First-principles data

Crystal & Space group & Case & Functional & Remark & Result & experiment \\
\hline
trigonal Y$_3$GaN$_4$ & P3m1, trigonal & at 4 GPa & HSE06@PBE & - & calculated VBM–CBM gap 1.74 eV & - \\
rhombohedral GaAlSb$_2$ & R3m, rhombohedral & -2.25% uniaxial strain along [0001] & HSE06@PBE & - & calculated VBM–CBM gap 0.59 eV & - \\
monoclinic InScO$_3$ & C2/m, monoclinic & - & MACE-MPA-0 (machine-learned potential) & - & modulus of rigidity (Hill average) 43.31 GPa; E$_{VRH}$ 118.0 GPa & - \\
orthorhombic YLiTi$_2$O$_6$ & Pmn2$_1$, orthorhombic & - & SevenNet-0 (machine-learned potential) & - & lowest zone-centre optic mode frequency (negative when imaginary) 109.2 cm⁻¹ & - \\
In2GaSb3 & P3m1 & - & PET-OMat-S (machine-learned potential) & - & modulus of rigidity (Hill average) 18.64 GPa; E$_{VRH}$ 47.95 GPa; single-crystal elastic constant C11 65.80 GPa; single-crystal elastic constant C12 25.82 GPa; single-crystal elastic constant C13 19.80 GPa; single-crystal elastic constant C33 74.15 GPa & - \\
α-PbO2-type GeO$_2$ & Pbcn, orthorhombic & - & GGA-PBE & - & ΔE$_f$ -1.56 eV per atom & GeO2 (phase not stated): formation enthalpy = -580 kJ/mol (298 K) \\
tetragonal NbTa & P4/mmm, tetragonal & on the lattice of HfTa & GGA-PBE & - & mean nearest-neighbor separation 2.949 Å; mean distance between the niobium site and the 12 closest atoms 3.074 Å & - \\
Fe2NCl & P3m1 & on the lattice of Co2NCl & GGA-PBE & - & electronic DOS in a window of about ±0.2 eV centered on the Fermi energy 0.982 states/eV per atom; average band velocity magnitude at E$_F$ 1.810 10⁵ m/s; spin polarization near E$_F$ -20.76 %; largest on-site spin moment 2.605 Bohr magnetons & - \\
orthorhombic Zr$_4$HfO$_{10}$ & Immm, orthorhombic & at 12 GPa & GGA-PBEsol & - & calculated min. direct gap 3.593 eV & - \\
4H-SiC & - & +1.6% biaxial strain in the (0001) plane & PET-MAD-S 1.6 (machine-learned potential) & - & volume 10.7 A^3/atom & unstrained SiC (27-layer polytype, R3m): volume = 10.34 Å³/atom (diffraction) \\
tetragonal Cd$_3$Al & I4/mmm, tetragonal & at 8 GPa & GGA-PBE & doubtful & lattice parameter a 4.232 Å & - \\
CdHgS2 & R3m & +2.4% biaxial strain in the (0001) plane, other dimensions held & GGA-PBE & - & energy relative to the unstrained structure 10.22 meV atom⁻¹; average in-plane stress (tensile positive) 2.611 GPa & - \\
LiPdGa2 & Fm-3m & - & GGA-PBEsol & - & lowest zone-centre optic mode frequency (negative when imaginary) 146.2 cm⁻¹ & - \\
tetragonal YIn$_2$GaN$_4$ & I4/mmm, tetragonal & - & PET-OMAD-S (machine-learned potential) & - & volume 12.4 A^3/atom & - \\
tetragonal RbCuO & I4/mmm, tetragonal & started as I4/m & revPBE+D3(BJ) & - & energy difference ΔE with respect to the I4/mmm phase 0.00 meV atom⁻¹ & - \\
Ti2SSe3 & - & sheet, +0.75% uniaxial strain in its plane, at right angles to a shortest lattice vector & GGA-PBEsol & - & calculated VBM–CBM gap 0.00 eV & - \\